{"compound": "wurtzite zinc monoxide", "experiment": "a = 3.249 Å", "method": "r2SCAN", "unit-cell parameter a [Å]": 3.241, "cell parameter along the c axis [Å]": 5.220}
{"compound": "Hf-substituted rutile TiO2 (1 Hf_Ti per 8-f.u. cell)", "system": "(001) film at -2% biaxial strain, space group C2/m, the ideal rutile cell's axes a ≤ b", "method": "PBEsol", "remark": "not checked against measurements", "unit cell parameter a [Å]": 4.538, "unit-cell dimension b [Å]": 4.538, "unit-cell edge length c [Å]": 3.016, "formula unit volume V_fu [Å3]": 31.06, "maximum deviation from 90° of the angles between lattice vectors [degrees]": 0.7}
{"compound": "perovskite-type BaTiO3 in which calcium replaces 4 of the barium atoms in 8 formula units", "system": "one quasi-random cell, stress-free, space group Pmm2, pseudocubic axes a ≤ b ≤ c", "method": "PBEsol", "remark": "not checked against measurements", "unit cell parameter a [Å]": 3.853, "unit-cell dimension b [Å]": 3.870, "unit-cell edge length c [Å]": 4.071, "formula unit volume V_fu [Å3]": 60.71}
{"compound": "rock salt Al0.67Sc0.33N with In on 16.7% of the cation sites", "system": "stress-free, one quasi-random Al24Sc16In8N48 cell", "method": "LDA", "remark": "not checked against measurements", "a lattice parameter [Å]": 4.283}
{"compound": "w-Al0.75Sc0.25N:Y with Y at 16.7% of cation sites", "system": "(0001) film at 0% biaxial strain, one quasi-random Al28Sc12Y8N48 cell", "method": "PBEsol", "remark": "not checked against measurements", "a lattice parameter [Å]": 3.358, "cell parameter c [Å]": 5.026}
{"compound": "La-substituted Al0.75Sc0.25N in the zinc blende structure, with a La cation site fraction of 2.08%", "system": "stress-free, one quasi-random Al35Sc12LaN48 cell", "method": "PBEsol", "remark": "not checked against measurements", "a lattice parameter [Å]": 4.518}
{"compound": "La-substituted AlN in the layered hexagonal phase, kept flat, with La at 16.7% cation-site occupancy", "system": "clamped to the wurtzite phase's (0001) plane at 0% biaxial strain, one quasi-random Al40La8N48 cell", "method": "r²SCAN+rVV10", "remark": "not checked against measurements", "a lattice parameter [Å]": 3.245, "cell parameter c [Å]": 5.201}
{"compound": "indium-doped TiO2 anatase (2 In in place of titanium and 1 vacant oxygen site in 16 formula units)", "system": "lowest arrangement found, stress-free, space group Pm, the ideal anatase cell's axes a ≤ b", "method": "r²SCAN+rVV10", "remark": "not checked against measurements", "unit cell parameter a [Å]": 3.780, "unit-cell dimension b [Å]": 3.781, "unit-cell edge length c [Å]": 9.844, "formula unit volume V_fu [Å3]": 35.18, "maximum deviation from 90° of the angles between lattice vectors [degrees]": 0.1}
{"compound": "Co-substituted polar orthorhombic ZrO2 with Co on 9.38% of cation sites and 4.69% of the O sites vacant to compensate it", "system": "stress-free, one quasi-random Zr29Co3O61 cell", "method": "HSE06", "remark": "not checked against measurements", "a lattice parameter [Å]": 5.236, "cell length b [Å]": 5.051, "cell parameter c [Å]": 5.106}
{"compound": "Ga-substituted polar orthorhombic Hf0.5Zr0.5O2 with Ga on 12.5% of cation sites and 3.12% of the O sites vacant to compensate it", "system": "(111) film at 0% biaxial strain, one quasi-random Hf14Zr14Ga4O62 cell", "method": "r2SCAN", "remark": "not checked against measurements; the polar phase is strongly distorted", "a lattice parameter [Å]": 5.264, "cell length b [Å]": 5.015, "cell parameter c [Å]": 5.098}
{"compound": "wurtzite ZnO with Li on 4.17% of the cation sites and Al on 4.17% of the cation sites", "system": "stress-free, one quasi-random Zn44Li2Al2O48 cell", "method": "r2SCAN", "remark": "not checked against measurements", "a lattice parameter [Å]": 3.224, "cell parameter c [Å]": 5.189}
{"compound": "B19 IrW", "experiment": "a = 4.452, b = 2.76, c = 4.811 Å (diffraction, on the paper's own axes)", "method": "PBEsol", "unit-cell parameter a [Å]": 4.4409, "unit cell dimension b [Å]": 2.7571, "cell parameter along the c axis [Å]": 4.8073}